| compound | space group | system | expt. | theory | theoretical band gap [eV] |
|---|---|---|---|---|---|
| MnSbO3 | R3m, rhombohedral | -2% equibiaxial strain in (0001) | - | revTPSS | 0.00 |
| ordered Ga0.75Al0.25P | Amm2, orthorhombic | +1.5% equibiaxial strain in (001) | - | PBE0@PBE | 2.65 |
| ordered Ta1.6Nb0.4C | C2/m, monoclinic | +3% strain applied along the [100] axis | - | DFT-r2SCAN | 0.00 |
| calcio-olivine (Ca2SiO4) | - | -1.2% equibiaxial strain in (010) | - | DFT-PBEsol | 4.28 |
| W2Mo3 | R-3m | - | - | AM05 | 0.00 |
| hexagonal diamond Si | P6_3/mmc, hexagonal | -0.75% equibiaxial strain in (0001) | unstrained Si (4H, P63/mmc): optical gap 1.2 eV (single crystal) | DFT-r2SCAN | 0.62 |
| Nb2Zr4C3N3 | P-3m1, trigonal | +3.6% strain applied along the [11-20] axis | - | DFT-PBE | 0.00 |
| LiC | Immm | -2.4% biaxial strain in the (001) plane | - | HSE06@PBE | 4.33 |
| alpha-SnSe | - | +1.2% equibiaxial strain in (100) | unstrained SnSe (orthorhombic GeS type, Pnma): band gap 0.9 eV | GW (G0W0 from PBE) | 0.89 |
| CuP2SbSe6 | P-31c, trigonal | +1.6% equibiaxial strain in (11-20) | - | GLLB-SC | 1.55 |
| Pt2CoSi6 | I4/mmm, tetragonal | constrained to the CoNi2Si6 lattice | - | SCAN | 0.00 |
| TiTa2CN2 | Amm2, orthorhombic | - | - | DFT-PBE | 0.00 |
| Hf2Zr2Ti3N7 | R3m | -0.75% biaxial strain in the (0001) plane | - | DFT (LDA) | 0.00 |
| AuAgCs2I3Cl3 | Fmm2, orthorhombic | - | - | r²SCAN0 | 2.33 |
| ordered Sn0.75Ge0.25O | Cm, monoclinic | - | - | rev-vdW-DF2 | 0.58 |
| ordered Hf0.75Zr0.25S2 | P-42m, tetragonal | - | - | HSE06@PBE | 1.89 |